Computed values

orthorhombic AgCNS (biaxially strained by +3% in the (001) plane) was studied in DFT (r2SCAN), where its mean atomic volume equals 20.4 Å^3/atom. In experiments on unstrained AgCNS (Pnnm), the volume is 20.16 Å³/atom (diffraction). Within PET-OMAD-S (machine-learned potential), Zn₂InP₂ in I4/mmm is found to have a mean atomic volume of 18.2 Å^3/atom. SbNi₈CuSn₂ in P3m1 was studied in PET-OMat-S (machine-learned potential), where its mean atomic volume equals 13.1 Å^3/atom. Pb3ZnSe4 in P-43m was studied in DFT (r2SCAN), where its mean atomic volume equals 35.0 Å^3/atom. LaPtPdIn2 in P4/nmm was studied in DFT (PBEsol), where its mean atomic volume equals 22.0 Å^3/atom. Within DFT (r2SCAN), Ga6AlP6As in R3m is found to have a mean atomic volume of 20.6 Å^3/atom. Ba2RuHgN in P4/mmm was studied in DFT (LDA), where its mean atomic volume equals 23.9 Å^3/atom. Within DFT (PBEsol), TaWIrPt₅ in Amm2 is found to have a mean atomic volume of 15.1 Å^3/atom.